Computed values

Formula & Space group & System & Method & Remark & Result & measured \\
\hline
Ge & - & (111) surface, d$_{slab}$ = 10.0 Å, hydrogen termination & HSE03 & - & CBM depth below vacuum 3.91 eV & - \\
SnO & - & two-dimensional crystal & PBEsol & doubtful & harmonic average of the effective mass of holes over crystal directions 2.680 m_0 & - \\
Mn$_{2}$AlAs & No. 4 & (100) surface, d$_{slab}$ = 4.7 Å & PBE & - & specific surface energy 1.27 J/m^2 & - \\
SnSb & No. 123 & (100) surface, d$_{slab}$ = 18.6 Å & PBE & - & specific surface energy 0.40 J/m^2 & - \\
wurtzite-derived MgGeN$_{2}$ & - & - & HSE06@PBE & - & theoretical electronic band gap 3.85 eV & MgGeN2 (Pna21): band gap 4.28 eV (film, optical transmittance) \\
Na$_{3}$Cu$_{2}$F$_{5}$ & No. 139 & - & PBEsol & - & volume 12.2 Å³ per atom & - \\
InGa$_{3}$S$_{4}$ & No. 156 & Zn on the Ga site (Zn$_{Ga}$) (site 1 of 3), on 1 of 12 sublattice sites & SevenNet-l3i5+D3(BJ) (machine-learned potential) & - & substitution energy E$_{sub}$ 0.59 eV & - \\
eta-AuSn$_{4}$ & No. 68 & - & LDA & - & mean density of states in a window of roughly ±0.4 eV centred on E$_{F}$ 0.394 states/eV per atom & - \\